Simulation summary

YRu2AsSi [No. 107] by DFT-r2SCAN -> phonon-limited in-plane resistivity ρab at room temperature 19.75 μΩ-cm, phonon-limited resistivity along the c axis at room temperature 9.125 μΩ-cm, electron-phonon mass enhancement parameter λ 0.259, conduction-electron mean free path at room temperature 10.80 nm
ZrTiNSe [No. 160] by DFT-r2SCAN -> phonon-limited in-plane resistivity ρab at room temperature 36.79 μΩ-cm, phonon-limited resistivity along the c axis at room temperature 43.27 μΩ-cm, electron-phonon mass enhancement parameter λ 0.664, conduction-electron mean free path at room temperature 3.412 nm
YTiHfIr2 intermetallic [No. 119], in the unit cell of YTiNbIr2 by DFT-PBEsol -> phonon-limited in-plane resistivity ρab at room temperature 43.13 μΩ-cm, phonon-limited resistivity along the c axis at room temperature 47.38 μΩ-cm, electron-phonon mass enhancement parameter λ 0.387, conduction-electron mean free path at room temperature 4.076 nm
CaCuO2 [P4/mmm] by DFT-PBEsol -> phonon-limited in-plane resistivity ρab at room temperature 4.263 μΩ-cm, phonon-limited resistivity along the c axis at room temperature 240.2 μΩ-cm, electron-phonon mass enhancement parameter λ 0.114, conduction-electron mean free path at room temperature 31.40 nm
Sc2HfIn3 intermetallic [No. 123] by DFT-r2SCAN -> phonon-limited in-plane resistivity ρab at room temperature 20.41 μΩ-cm, phonon-limited resistivity along the c axis at room temperature 37.30 μΩ-cm, electron-phonon mass enhancement parameter λ 0.232, conduction-electron mean free path at room temperature 7.125 nm
TaNiRhZn intermetallic [No. 119] by DFT-PBEsol (remark: doubtful) -> phonon-limited in-plane resistivity ρab at room temperature 38.78 μΩ-cm, phonon-limited resistivity along the c axis at room temperature 70.94 μΩ-cm, electron-phonon mass enhancement parameter λ 0.163, conduction-electron mean free path at room temperature 24.90 nm
ScZrSnC [P-3m1] by DFT-r2SCAN (remark: doubtful: the k-mesh, or the interpolation on it, may be too coarse) -> phonon-limited in-plane resistivity ρab at room temperature 25.32 μΩ-cm, electron-phonon mass enhancement parameter λ 0.415, conduction-electron mean free path at room temperature 5.260 nm
WPt2Cu intermetallic [No. 123] by DFT-r2SCAN -> phonon-limited in-plane resistivity ρab at room temperature 11.20 μΩ-cm, phonon-limited resistivity along the c axis at room temperature 10.93 μΩ-cm, electron-phonon mass enhancement parameter λ 0.362, conduction-electron mean free path at room temperature 12.64 nm
Ti4Ga2CN [No. 164] by DFT-r2SCAN -> phonon-limited in-plane resistivity ρab at room temperature 28.17 μΩ-cm, phonon-limited resistivity along the c axis at room temperature 48.16 μΩ-cm, electron-phonon mass enhancement parameter λ 0.596, conduction-electron mean free path at room temperature 7.331 nm
LuTaC2 (lutetium tantalum carbide) [No. 166] by DFT-r2SCAN -> phonon-limited in-plane resistivity ρab at room temperature 25.91 μΩ-cm, phonon-limited resistivity along the c axis at room temperature 21.42 μΩ-cm, electron-phonon mass enhancement parameter λ 0.284, conduction-electron mean free path at room temperature 12.35 nm
ordered PdGe0.2Si0.8 [No. 123], in the unit cell of Ru5GeSi4 by DFT-PBEsol -> phonon-limited in-plane resistivity ρab at room temperature 10.63 μΩ-cm, phonon-limited resistivity along the c axis at room temperature 14.73 μΩ-cm, electron-phonon mass enhancement parameter λ 0.442, conduction-electron mean free path at room temperature 8.762 nm
Sc2PSe [P4/mmm] by DFT-r2SCAN -> phonon-limited in-plane resistivity ρab at room temperature 18.46 μΩ-cm, phonon-limited resistivity along the c axis at room temperature 17.82 μΩ-cm, electron-phonon mass enhancement parameter λ 0.305, conduction-electron mean free path at room temperature 8.242 nm
CaCu2Al intermetallic [No. 194], in the unit cell of BaCu2Al by DFT-PBEsol -> phonon-limited in-plane resistivity ρab at room temperature 10.11 μΩ-cm, phonon-limited resistivity along the c axis at room temperature 56.37 μΩ-cm, electron-phonon mass enhancement parameter λ 0.542, conduction-electron mean free path at room temperature 8.558 nm
MoPtZn [P4mm] by DFT-r2SCAN (remark: doubtful) -> phonon-limited in-plane resistivity ρab at room temperature 35.83 μΩ-cm, phonon-limited resistivity along the c axis at room temperature 43.43 μΩ-cm, electron-phonon mass enhancement parameter λ 1.174, conduction-electron mean free path at room temperature 5.447 nm
SrMgSn2Al [I-4m2] by DFT-r2SCAN -> phonon-limited in-plane resistivity ρab at room temperature 66.78 μΩ-cm, phonon-limited resistivity along the c axis at room temperature 26.53 μΩ-cm, electron-phonon mass enhancement parameter λ 0.620, conduction-electron mean free path at room temperature 5.522 nm
cubic rhenium trioxide [No. 221], uniaxially strained by +0.5% along [111] by DFT-PBEsol -> phonon-limited in-plane resistivity ρab at room temperature 5.221 μΩ-cm, phonon-limited resistivity along the c axis at room temperature 5.141 μΩ-cm, electron-phonon mass enhancement parameter λ 0.201, conduction-electron mean free path at room temperature 26.31 nm; vs lab value: unstrained ReO3 (Pm-3m): resistivity = 10 μΩ cm (300 K), resistivity = 6.95 μΩ cm (300 K)
Ca2Pd3Ag [R-3m] by DFT-r2SCAN -> phonon-limited in-plane resistivity ρab at room temperature 11.02 μΩ-cm, phonon-limited resistivity along the c axis at room temperature 8.870 μΩ-cm, electron-phonon mass enhancement parameter λ 0.160, conduction-electron mean free path at room temperature 17.42 nm
Y3RuAl3Si2 (yttrium ruthenium aluminum silicide) [No. 189] by DFT-r2SCAN (remark: doubtful) -> phonon-limited in-plane resistivity ρab at room temperature 74.13 μΩ-cm, phonon-limited resistivity along the c axis at room temperature 37.45 μΩ-cm, electron-phonon mass enhancement parameter λ 0.210, conduction-electron mean free path at room temperature 7.420 nm
AlTiPt6 intermetallic [No. 123], in the unit cell of MgTiPt6 by DFT-PBEsol -> phonon-limited in-plane resistivity ρab at room temperature 29.41 μΩ-cm, phonon-limited resistivity along the c axis at room temperature 28.19 μΩ-cm, electron-phonon mass enhancement parameter λ 0.251, conduction-electron mean free path at room temperature 6.697 nm
CaNi4GeP2 [No. 123] by DFT-r2SCAN -> phonon-limited in-plane resistivity ρab at room temperature 18.33 μΩ-cm, phonon-limited resistivity along the c axis at room temperature 30.28 μΩ-cm, electron-phonon mass enhancement parameter λ 0.352, conduction-electron mean free path at room temperature 6.405 nm
LaY4Cu intermetallic [No. 123], in the unit cell of LaY4Ag by DFT-PBEsol -> phonon-limited in-plane resistivity ρab at room temperature 72.09 μΩ-cm, phonon-limited resistivity along the c axis at room temperature 205.5 μΩ-cm, electron-phonon mass enhancement parameter λ 0.801, conduction-electron mean free path at room temperature 1.593 nm
BaAgGa intermetallic [No. 129] by DFT-r2SCAN -> phonon-limited in-plane resistivity ρab at room temperature 51.65 μΩ-cm, phonon-limited resistivity along the c axis at room temperature 335.6 μΩ-cm, electron-phonon mass enhancement parameter λ 0.800, conduction-electron mean free path at room temperature 2.665 nm
Nb3Ti2Mo4 intermetallic [No. 164], in the unit cell of Nb3W2Mo4 by DFT-r2SCAN -> phonon-limited in-plane resistivity ρab at room temperature 37.34 μΩ-cm, phonon-limited resistivity along the c axis at room temperature 38.14 μΩ-cm, electron-phonon mass enhancement parameter λ 0.902, conduction-electron mean free path at room temperature 2.683 nm
V4AuC2P [No. 187] by DFT-r2SCAN -> phonon-limited in-plane resistivity ρab at room temperature 48.78 μΩ-cm, phonon-limited resistivity along the c axis at room temperature 44.55 μΩ-cm, electron-phonon mass enhancement parameter λ 0.578, conduction-electron mean free path at room temperature 2.983 nm